DFT-PBEsol predicts that O3PbZr (P4mm, tetragonal) ((001)-plane biaxial strain: +2%) has a harmonic mean of the directional hole effective masses of 0.611 m₀ and a mean in-plane stress σ∥ (positive = tensile) of 4.488 GPa. hybrid DFT (HSE06) gives gamma-GeTe a computed band-gap energy of 0.66 eV. Measurements on GeTe (distorted rock salt, R3m) find a band gap of 0.6 eV. DFT-PBE gives NiAs-type BaO (P63/mmc) (+0.5% biaxial strain in the (0001) plane) an out-of-plane strain ε⊥ for the (0001) orientation of -0.180 %. DFT-PBEsol predicts that ordered LiTa0.5Nb0.5O3 (R-3, rhombohedral) has a computed lowest direct bandgap of 2.881 eV. DFT-PBEsol gives alpha′-Ag3In (Pm-3m, cubic) a cell length a of 4.140 Å, a theoretical density of 10.26 g/cm³, a ⟨dNN⟩ of 2.927 Å, a smallest first-neighbour distance of silver of 2.927 Å and a distance from Ag to its farthest first-shell neighbor of 2.927 Å. In the lab, it shows a = 4.144 Å (diffraction). MACE-MPA-0 (machine-learned potential) gives In2GeSnO7 (Cm) a G_VRH of 41.17 GPa, a VRH Young's modulus of 108.4 GPa, a Poisson's ratio (Hill) of 0.316, an aggregate compressional wave velocity VP of 5.221 km s⁻¹, a transverse wave speed cT in a polycrystalline solid of 2.708 km s⁻¹ and a Debye temperature derived from elastic moduli of 371.5 K. DFT-PBE gives Ca6PAsCl6 (P4/mmm) a Debye temperature derived from elastic moduli of 358.3 K. DFT-PBEsol predicts that Pt5Se4 (P2_1/c, monoclinic) ((001)-plane biaxial strain: -4.5%, cell clamped out of plane) has a density of electronic states g(E) within roughly 0.4 eV on either side of the Fermi level of 0.281 states/eV per atom, an E_strain of 96.20 meV per atom and a mean in-plane stress σ∥ (positive = tensile) of -20.87 GPa. DFT-PBE gives rutile O2V a theoretical density of 4.619 g/cm³, a ⟨dNN⟩ of 1.922 Å, a cell length a of 4.584 Å, a c lattice constant of 2.838 Å and an average V-site bond length (6 nearest neighbors) of 1.930 Å. When it is measured, the density is 4.65 g/cm³ (C4 (rutile type)) and a = 4.551, c = 2.851 Å (rutile, 346 K). DFT-PBEsol predicts that Co6NbW (P-6m2, hexagonal) ((0001)-plane biaxial strain: +2.4%) has a volume of 11.7 Å3/atom. PW91 gives C40 NbSi2 a density of electronic states g(E) within roughly 0.2 eV on either side of the Fermi level of 0.391 states/eV per atom. DFT-PBEsol predicts that AlCNbTi (P-3m1, trigonal) has a volume of 14.0 Å3/atom. PET-OMat-S (machine-learned potential) predicts that ordered InAs0.75P0.25 (P-43m, cubic) has a volume of 28.8 Å3/atom. DFT-PBE predicts that a freestanding sheet of Ge2S5SbSc has a cell length a of 3.840 Å, a ⟨dNN⟩ of 2.650 Å and a vertical height h between the lowest and highest atoms of 12.48 Å. DFT-PBE gives a freestanding sheet of BiGeSbTe4 (both in-plane lattice constants changed by +2%) a computed band-gap energy of 0.15 eV. B3PW91 predicts that ordered CdSe0.5Te0.5 (P-4m2, tetragonal) has a computed lowest direct bandgap of 1.387 eV. DFT-PBEsol predicts that ordered Al0.5In0.5As0.5Sb0.5 (Pmm2, orthorhombic) (lattice fixed to that of AlInPSb) has a min. optical phonon freq. at Γ (imag. as negative) of 44.78 1/cm. DFT-PBEsol predicts that HfNZr (Cmmm, orthorhombic) ((100)-plane biaxial strain: -1.6%) has a volume of 15.0 Å3/atom. PBE+D3 predicts that PbIn4Te7 (P-3m1) has a density of electronic states g(E) within roughly 0.4 eV on either side of the Fermi level of 0.333 states/eV per atom. DFT (r2SCAN) predicts that L10 CoNi has a bulk modulus B0 of 223 GPa. rSCAN predicts that ZrTi3Si2Ge2 (Pmmm) (remark: doubtful: it includes the strain energy of another functional's geometry) has a ΔHf of -0.50 eV atom⁻¹. DFT (r2SCAN) predicts that GeSbScSe2Te2 (I-4m2, tetragonal) (uniaxial strain ∥ [001]: +2.4%) has a cell length a of 5.757 Å, a c lattice constant of 12.09 Å, a theoretical density of 5.409 g/cm³, a ⟨dNN⟩ of 2.835 Å, a smallest first-neighbour distance of selenium of 2.770 Å and a distance from Se to its farthest first-shell neighbor of 2.890 Å. GW (G0W0 from PBE) gives Ga2InN3 (I-4m2, tetragonal) ((001)-plane biaxial strain: -2%) a computed lowest direct bandgap of 1.474 eV. PET-OMAD-S (machine-learned potential) predicts that BeCd2S2Se (P3m1, trigonal) (remark: without LO-TO splitting) has a maximum zone-center phonon frequency (no LO-TO splitting) of 589 1/cm.